Simulation summary

When ordered Ge₀.₅Si₁.₅C₃ in Cm is calculated with RPBE (remark: doubtful: it includes the strain energy of another functional's geometry), the ΔH_f is 0.54 eV atom⁻¹. We ran PBEsol on C1 Hf1 N1 Ti1 in P4/mmm (biaxial ε_∥ = -2%, (001) plane) and found that its electronic DOS in a window of about ±0.2 eV centered on the Fermi energy is 0.268 states/eV per atom, its average Fermi velocity is 7.165 10⁵ m/s, its strain energy is 20.66 meV atom⁻¹ and its mean in-plane stress (negative in compression) is -16.09 GPa. When As5 Ga2 In4 Sb1 in C2 is calculated with PBEsol, the mass density is 5.546 g/cc, the mean NN distance is 2.572 Å, the lattice constant a is 6.013 Å, the unit-cell edge length b is 18.14 Å, the c is 6.014 Å and the conventional unit-cell parameter β is 90.20 deg. We ran WC on Cd4 Pb1 Se5 in Imm2 (biaxial ε_∥ = +1.5%, (010) plane) (remark: doubtful) and found that its electron effective mass m* is 0.82 m_e. When MoHfSiN in R3m is calculated with PET-MAD-S 1.6 (machine-learned potential), the cell volume per atom is 13.7 A^3/atom. We ran RPBE+SOC on ordered Sn₀.₅Ge₀.₅Te in Cm (remark: doubtful: the gap is so narrow that the bands may be crossed or inverted) and found that its calculated electronic band gap is 0.12 eV. We ran HSEsol on SnGe2S3 in P4/mmm (remark: doubtful: the step to a band edge, which was taken from another method's bands, may not hold here) and found that its calculated electronic band gap is 0.00 eV. We ran PBE on ordered Ta₀.₂₅Nb₀.₇₅N in P6̄m2 and found that its electronic DOS in a window of about ±0.2 eV centered on the Fermi energy is 0.088 states/eV per atom. When Ge1 Hf1 O8 Si2 in P3m1 is calculated with r²SCAN, the electron effective mass m* is 0.67 m_e. When B2 CoFe in Pm3̄m is calculated with r²SCAN, the cell volume per atom is 11.4 A^3/atom. As measured, CoFe (Pm-3m) has a volume of 11.66 Å³/atom (diffraction). When Na2LiS3 in Amm2 is calculated with PBE (remark: doubtful: it includes the strain energy of another functional's geometry), the ΔH_f is -0.84 eV atom⁻¹. We ran SevenNet-0 (machine-learned potential) on Hf2 Mg1 Nb1 in Pmm2 and found that its cell volume per atom is 21.0 A^3/atom.